Task: estimate the r2SCAN result for P (Pa-3, No. 205) (external pressure of 1.5 GPa).
Answer: calculated E_gap 0.00 eV
Experimentally, P (black phosphorus (orthorhombic), Cmce) at ambient pressure has a band gap of 0.33 eV (4.4 K, scanning tunneling spectroscopy).

Task: estimate the r2SCAN result for MoCo4Al5 (P4/mmm, No. 123) ((100)-plane biaxial strain: -3%) (remark: doubtful).
Answer: E_strain 19.91 meV atom⁻¹

Q: What does PBEsol give for Pt2CuAl4 (I4/mmm, No. 139)?
A: The density of states within about 0.2 eV of the Fermi energy is 0.309 states/eV per atom, the G_VRH is 60.69 GPa, the E_Hill is 157.4 GPa, the single-crystal elastic constant C11 is 239.2 GPa, the single-crystal elastic constant C13 is 92.55 GPa and the single-crystal elastic constant C33 is 205.5 GPa.

Q: What does PET-MAD-S 1.6 (machine-learned potential) give for TaV7 (I4/mmm) (at 4 GPa)?
A: The atomic volume is 13.8 Å³ per atom.

Q: What does PET-OMAD-S (machine-learned potential) give for BaCaAg4Ge2S8 (P222, No. 16)?
A: The K0 is 47 GPa.

Q: What does PBEsol give for Ag3P11 (Cm, No. 8)?
A: The atomic volume is 19.8 Å³ per atom.
When it is measured, the volume is 20.31 Å³/atom (diffraction).

Task: estimate the HSE06 result for CsNpAgS3 (Cmcm) (+1.2% biaxial strain in the (001) plane).
Answer: total magnetic moment per atom 0.50 μ_B/atom

Task: estimate the r2SCAN result for Cs2RuF6 (P-3m1, No. 164).
Answer: atomic volume 18.6 Å³ per atom

Task: estimate the r2SCAN result for In2B2N3Sb (Imm2, No. 44).
Answer: density of states within about 0.2 eV of the Fermi energy 0.160 states/eV per atom

Q: What does PBEsol give for In4Bi (Cmce, No. 64)?
A: The formation enthalpy is 0.05 eV/atom.

Task: estimate the HSEsol result for CoAg3Au3In5 (P3m1).
Answer: calculated E_gap 0.00 eV

Task: estimate the r2SCAN result for Fe3Co (Immm, No. 71) ((010)-plane biaxial strain: +1.5%).
Answer: atomic volume 11.7 Å³ per atom

Task: estimate the PET-OMat-S (machine-learned potential) result for Sr2FeIr4Ge3 (P-4m2, No. 115) (-0.75% [110] uniaxial strain).
Answer: E_strain 0.446 meV atom⁻¹ and uniaxial stress (+ tensile, − compressive) -1.016 GPa

Task: estimate the PBEsol result for HfZr2C2 (P3m1).
Answer: atomic volume 15.2 Å³ per atom

Task: estimate the r2SCAN result for KLi3Ta4O12 (Im-3) (remark: doubtful).
Answer: hole eff. mass (directional harmonic avg.) 2.307 m_0

Task: estimate the vdW-DF result for SiSe (Fm-3m, No. 225).
Answer: total energy with respect to the Cmc21 structure 370.9 meV atom⁻¹

Task: estimate the PET-OMat-S (machine-learned potential) result for Hf4TiV (Amm2).
Answer: formation enthalpy 0.14 eV/atom

Task: estimate the PBEsol result for Fe3CoMnNi (P4mm, No. 99) ((001)-plane biaxial strain: -0.8%).
Answer: density of states within about 0.2 eV of the Fermi energy 1.341 states/eV per atom, spin polarization around the Fermi energy -26.32 %, maximum site-projected spin moment 2.701 μ_B, E_strain 0.486 meV atom⁻¹ and mean biaxial stress (tension positive) -0.655 GPa

Q: What does PBEsol give for Pd4Ni (R-3m, No. 166) (FM)?
A: The total magnetic moment per atom is 0.37 μ_B/atom.

Task: estimate the PBEsol+DMFT result for WVS4 (Cm).
Answer: long-time d-shell moment in the paramagnet (maximum over sites) 0.279 μ_B, largest instantaneous d-electron local moment 1.797 μ_B and quasiparticle mass renormalisation 1.209

Task: estimate the BEEF-vdW result for GeSiO4 (I41md) (-1.5% biaxial strain in the (001) plane).
Answer: E_strain 5.335 meV atom⁻¹ and mean biaxial stress (tension positive) -6.147 GPa

Q: What does PBEsol give for HfSiSe (P4/nmm)?
A: The K0 is 127 GPa.

Q: What does HSE06 give for Pt2CoAl3 (P4/mmm, No. 123) (remark: doubtful: it includes the strain energy of another functional's geometry)?
A: The formation enthalpy is -0.88 eV/atom.

Task: estimate the rev-vdW-DF2 result for SnClI (Pnma, No. 62).
Answer: formation enthalpy -1.02 eV/atom